DFT results

| crystal | space group | case | theory | remark | result | lab value |
|---|---|---|---|---|---|---|
| ordered Sr2Ag2As0.5P0.5Bi | P3m1, No. 156 | (1,1) superlattice | PET-MAD-S 1.6 (machine-learned potential) | - | E_form -0.8 eV per atom | - |
| CuInSe2 | P-4m2, No. 115 | - | PET-MAD-S 1.6 (machine-learned potential) | - | volume 25 Å^3/atom | CuInSe2 (I-42d): volume = 24.30 Å³/atom (293 K, diffraction) |
| YLu | P-6m2, No. 187 | (3,3) superlattice | r2SCAN+SOC | - | D(E) averaged from about 0.4 eV below to about 0.4 eV above EF 1.547 states/eV per atom | - |
| HfCoB3 | Cmcm, No. 63 | - | vdW-DF2 | - | D(E) averaged from about 0.4 eV below to about 0.4 eV above EF 0.301 states/eV per atom | - |
| ordered Hg0.75Zn0.25Se0.5Te0.5 | P3m1, No. 156 | - | Stillinger-Weber (force field) | - | bulk modulus B0 50 GPa | - |
| LiScS2 | P3m1, No. 156 | - | DFT-r2SCAN | - | E_form -2.0 eV per atom | - |
| CrFeCoRu | I-4m2, No. 119 | (1,1) superlattice | DFT-r2SCAN | doubtful | volume 13 Å^3/atom | - |
| Sc4Os3Ru3Co2 | R-3m, No. 166 | (2,2) superlattice | DFT-r2SCAN | - | E_form -0.4 eV per atom | - |